Compound	Symmetry	Case	Method	Calculated band gap [eV]	lab value
monoclinic indium gallium aluminum oxide InGaAl2O6	Cm, No. 8	-	mBJ	4.89	-
tetragonal Ba6SiGeO10	I-42m, No. 121	-	HSE06@PBE	4.76	-
(10-10)-oriented hexagonal intermetallic AuZnGa surface	P-62m, No. 189	12.5 Å thick	DFT (r2SCAN)	0.00	-
TiNbAlC	P63mc	(11-20) surface, 7.7 Å film	DFT (r2SCAN)	0.00	-
SnPbSTe	Cm	(010) surface, 8.8 Å film	WC	0.94	-
(100)-oriented monoclinic Hf2CN surface	C2/m, No. 12	14.6 Å thick	DFT-PBEsol	0.00	-
monoclinic HfSSe	P2/m, No. 10	atomically thin sheet, 2L	DFT-PBEsol	0.41	-
beta-Si3N4	P63/m	(0001) surface, 4.4 Å film	DFT-PBEsol	1.20	bulk Si3N4 (amorphous): band gap 5.0 eV (approximate value)
(110)-oriented tetragonal intermetallic VAl surface	P4/mmm, No. 123	7.6 Å thick	DFT-PBEsol	0.00	-
rhombohedral sodium lithium niobium oxide NaLiNb2O6	R3, No. 146	-	PBE0	5.42	-
tetragonal copper gallium selenide CuGaSe2	P4/mmm, No. 123	-	DFT-PBE	0.00	CuGaSe2 (chalcopyrite, I-42d): band gap 1.67 eV
GaVC2	P63mc	(11-20) surface, 8.2 Å film	DFT-PBE	0.54	-
Sb2Se3	Pnma	sheet, 2 layers	DFT (LDA)	0.66	bulk Sb2Se3 (Pnma): band gap 1.2 eV (300 K)
(110)-oriented orthorhombic HfGeTe4 surface	Cmc2_1, No. 36	3.8 Å thick	HSE06@PBE	2.00	bulk HfGeTe4 (Cmc21): band gap 0.6 eV (UV-vis-NIR absorption)
rhombohedral C3Si	R3m, No. 160	-	DFT (r2SCAN)	1.77	-
(100)-oriented anatase-type SnO2 surface	-	6.0 Å thick	HSE06@PBE	2.95	bulk SnO2 (P42/mnm): band gap 3.54 eV